First-principles data

MACE-MPA-0 (machine-learned potential) predicts that a (101) slab of SrCo2As2 (strontium cobalt arsenide) [I4/mmm] (7.4 Å slab) has a surface energy γ of 0.94 J m⁻². r2SCAN gives the (100) surface of IrCoNiSi6 [I4mm] (7.7 Å film) an average DOS within approximately ±0.2 eV of the Fermi level of 0.298 states/eV per atom. PBEsol gives Pb6S5Se [P-3m1] a cell length a of 4.195 Å and a lattice parameter c of 20.57 Å. PBEsol gives a (010) slab of TiTaGe2 (titanium tantalum germanide) [Amm2] (9.0 Å slab) a work function Φ of 3.81 eV. PBE+D4 gives a (110) thin film of GaP (gallium phosphide) (about 10 Å thick, with antimony in place of the outermost phosphorus) (remark: doubtful) an average DOS within approximately ±0.2 eV of the Fermi level of 0.055 states/eV per atom. SevenNet-0 (machine-learned potential) gives a (001) slab of Ta-W compound TaW6 [C2/m] (14.0 Å slab) a surface energy γ of 3.95 J m⁻². PBEsol predicts that the (100) surface of TiSi [Cmmm] (16.3 Å film) (remark: doubtful) has an average DOS within approximately ±0.2 eV of the Fermi level of 0.583 states/eV per atom. r2SCAN predicts that the (11-20) surface of Ca2P [R-3m] (18.7 Å film) (remark: doubtful: it includes the strain energy of another functional's geometry) has a surface energy γ of 0.72 J m⁻². PBE predicts that the (010) surface of CdPbO2 [P21/m] (4.0 Å film) has a calculated energy gap of 2.24 eV. Experimentally, Al (fcc, Fm-3m) has a mean surface energy of 1.14 J/m². PW91 gives the (10-10) surface of hcp Al [P63/mmc] (7.4 Å film) (remark: doubtful: it includes the strain energy of another functional's geometry) a surface energy γ of 0.73 J m⁻². r2SCAN gives Zn substituting for Al in Nb6AlSiC4 [P-6m2] (1 in 4) an average DOS within approximately ±0.4 eV of the Fermi level of 0.353 states/eV per atom. PBEsol gives a substitutional Cu impurity at the Zn site (CuZn) in ZnO (zinc oxide) (1 of 18 replaced) a cell length a of 3.231 Å, a lattice parameter c of 5.238 Å, an average distance from the dopant site to its 4 nearest neighbors of 1.981 Å and a relative change in volume per atom of -0.185 %. PET-OMat-S (machine-learned potential) gives Mg4In8SbAs3 [Cm] a G_Hill of 7.03 GPa, an isotropic Young's modulus in the Voigt–Reuss–Hill (VRH) scheme of 19.62 GPa and a frequency of the highest optical mode at Γ in the computed cell of 252.2 cm^-1. PBEsol predicts that a neutral O vacancy (site 3 of 6) in MgCd3Zn2O6 [P3m1] (36-atom cell, from the pure elements) has a formation energy of 2.16 eV. r2SCAN+rVV10 gives a 2D slab of HfS2 (hafnium sulfide) [P63mc] (1-layer) a valence band maximum below the vacuum level of 6.67 eV. PBEsol+D3(BJ) gives neutral antisite Si on the Sn sublattice (SiSn) in SnSi2O6 [C2] (36-atom host supercell, chemical potentials taken from the elemental phases) (remark: doubtful: it includes the strain energy of another functional's geometry) a formation energy of -4.10 eV. Measurements on bulk NaF (Fm-3m) find an optical gap of 10.71 eV. PBE predicts that a (001)-oriented rock salt NaF surface [Fm-3m] (11.3 Å slab) has a calculated Eg^dir of 5.837 eV. PBEsol predicts that a (010) slab of FeCoB2 (iron cobalt boride) [Pmc21] (11.7 Å slab) has a surface energy γ of 3.53 J m⁻². PBE gives neutral interstitial O (O_{i}) in hexagonal close-packed Ti (supercell of 36 atoms) an average DOS within approximately ±0.4 eV of the Fermi level of 1.194 states/eV per atom. LDA predicts that a (100) slab of VMoC (vanadium molybdenum carbide) [I-4m2] (6.2 Å slab) (remark: doubtful: it includes the strain energy of another functional's geometry) has a surface energy γ of 2.68 J m⁻². PET-OMAD-S (machine-learned potential) predicts that Hf3CN2 [I4/mmm] has a G_Hill of 167.4 GPa, an isotropic Young's modulus in the Voigt–Reuss–Hill (VRH) scheme of 411.1 GPa, a C11 of 466.7 GPa, a C12 of 193.0 GPa, a C13 of 101.1 GPa and a C33 of 541.1 GPa. PBE+D3(BJ) predicts that a 2D slab of Ga2SeS [Cm] (4L) has a mean nearest-neighbour distance of 2.393 Å, a thickness excluding van der Waals radii of 28.24 Å and a mean interlayer distance of 7.796 Å. PET-OMat-S (machine-learned potential) gives a substitutional Ge impurity at the Al site (Ge_{Al}) (next to 6 Al and 6 V) in TiV3Al2C2 (titanium vanadium aluminum carbide) [P3m1] (1 of 8 replaced) a substitution energy of -0.04 eV. r2SCAN+rVV10 predicts that a (100)-oriented AlNO4 surface [I-4] (4.6 Å slab) has a valence band maximum below the vacuum level of 8.00 eV.